Simulation summary

We ran r2SCAN meta-GGA on K₃Co₂O₄ (Cmcm, orthorhombic) and found that its maximum spin magnetic moment on a single atom is 1.490 μB.
We ran DFT (PBE) on Mn₂NiZn (P4/mmm, tetragonal) and found that its lattice parameter a is 2.929 Å, its length of lattice vector c is 6.136 Å, its ρ_calc is 7.381 g/cc, its average nearest-neighbor distance is 2.552 Å, its smallest first-neighbour distance of zinc is 2.629 Å and its longest Zn bond length in the first coordination shell is 3.068 Å.
We ran r²SCAN+rVV10 on tetragonal PbSnF₄ and found that its enthalpy of formation is -2.55 eV/atom.
When ScAlO₃ (R3c, rhombohedral) (under 7.5 GPa) is calculated with DFT-LDA, the V/N is 9.1 Å3/atom. In the lab, ScAlO3 (Pnma) at ambient pressure shows a volume of 9.30 Å³/atom (293 K, diffraction).